{"compound": "Sc3C2F", "space_group": "P-3m1", "system": "(11-20) surface, 9.9 Å film", "method": "GGA-PBEsol", "E_vac − E_CBM [eV]": 2.87}
{"compound": "Bi2Br3I3", "space_group": "Cm", "system": "nanosheet, layer number N = 1", "method": "GGA-PBE", "remark": "doubtful", "E_vac − E_CBM [eV]": 3.88}
{"compound": "ScH2Cl", "space_group": "P6/mmm", "system": "(11-20) surface, 3.6 Å film", "method": "GGA-PBE", "E_vac − E_CBM [eV]": 4.07}
{"compound": "rock salt tin(II) selenide", "system": "(110) surface plane, 4.2 Å slab", "method": "LDA", "E_vac − E_CBM [eV]": 3.95, "experiment": "SnSe (orthorhombic (GeS-type, Pnma)): electron affinity = 4.03 eV ((100) face, photoemission plus optical absorption)"}
{"compound": "cubic strontium dichloride", "system": "(111) surface plane, 8.0 Å slab", "method": "r2SCAN+rVV10+SOC", "E_vac − E_CBM [eV]": 1.67}
{"compound": "Si3As3N", "space_group": "P63/m", "system": "(0001) surface, 7.7 Å film", "method": "PBEsol+D3(BJ)", "E_vac − E_CBM [eV]": 4.11}
{"compound": "MoTe4W", "space_group": "Cm", "system": "nanosheet, layer number N = 1", "method": "r²SCAN", "E_vac − E_CBM [eV]": 3.62}
{"compound": "boron nitride", "space_group": "Fmm2", "system": "nanosheet, 3L", "method": "HSE03", "E_vac − E_CBM [eV]": 1.48, "experiment": "BN (cubic, F-43m): electron affinity = -0.3 eV"}
{"compound": "monoclinic hafnium dioxide", "space_group": "P2_1/c", "system": "(001) surface plane, 13.1 Å slab", "method": "GGA-PBE", "E_vac − E_CBM [eV]": 3.22, "experiment": "HfO2 (phase not stated): electron affinity = 2.5 eV"}
{"compound": "indium oxide bromide", "space_group": "Pmmn", "system": "nanosheet, layer number N = 1", "method": "rev-vdW-DF2", "E_vac − E_CBM [eV]": 5.10}
{"compound": "baddeleyite-type NbNO", "space_group": "P21/c", "system": "(010) surface, 10.0 Å film", "method": "GGA-PBEsol", "E_vac − E_CBM [eV]": 2.26}
{"compound": "AsCd", "space_group": "Pbca", "system": "(010) surface plane, 7.8 Å slab", "method": "GGA-PBEsol", "E_vac − E_CBM [eV]": 3.94}
{"compound": "cubic cadmium(II) fluoride", "system": "(110) surface plane, 7.5 Å slab", "method": "GGA-PBE", "E_vac − E_CBM [eV]": 4.42, "experiment": "CdF2 (fluorite, Fm-3m): electron affinity = 4 eV (single crystal, photoemission yield)"}
{"compound": "Al2As5In3", "space_group": "R3m", "system": "(11-20) surface plane, 8.4 Å slab", "method": "HSE03", "E_vac − E_CBM [eV]": 3.76}
{"compound": "zinc(II) sulfide", "system": "(10-10)-oriented film, approximately 13 Å thick", "method": "GGA-PBE", "E_vac − E_CBM [eV]": 3.82}
{"compound": "Al2CaSi2", "system": "(11-20)-oriented film, approximately 8 Å thick, with Sr on the outermost Ca sites", "method": "GGA-PBE", "E_vac − E_CBM [eV]": 3.13}
{"compound": "zirconium orthogermanate", "space_group": "Cmmm", "system": "(010) surface plane, 13.4 Å slab", "method": "GGA-PBE", "E_vac − E_CBM [eV]": 6.06}
{"compound": "LiNOSi", "space_group": "Pca2_1", "system": "(100) surface plane, 10.5 Å slab", "method": "GGA-PBE", "E_vac − E_CBM [eV]": 2.41}
{"compound": "MoS4Se4W3", "system": "nanosheet", "method": "GGA-PBE", "remark": "doubtful", "E_vac − E_CBM [eV]": 4.12}
{"compound": "lutetium orthoniobate", "space_group": "P2/c", "system": "(001) surface plane, 5.2 Å slab", "method": "GGA-PBE", "E_vac − E_CBM [eV]": 3.48}
{"compound": "Ga4InSb5", "space_group": "R3m", "system": "(11-20) surface plane, 4.5 Å slab", "method": "GGA-PBE", "E_vac − E_CBM [eV]": 3.87}
{"compound": "Cd2Se3Zn", "space_group": "I-4m2", "system": "(100) surface plane, 6.4 Å slab", "method": "HSE06@PBE", "E_vac − E_CBM [eV]": 3.92}
{"compound": "O5TiW", "space_group": "Pmn2_1", "system": "(100) surface plane, 5.7 Å slab", "method": "GGA-PBE", "E_vac − E_CBM [eV]": 5.17}
{"compound": "Hf3S5Se", "space_group": "R3", "system": "nanosheet, 2L", "method": "r2SCAN+D3(BJ)", "E_vac − E_CBM [eV]": 5.08}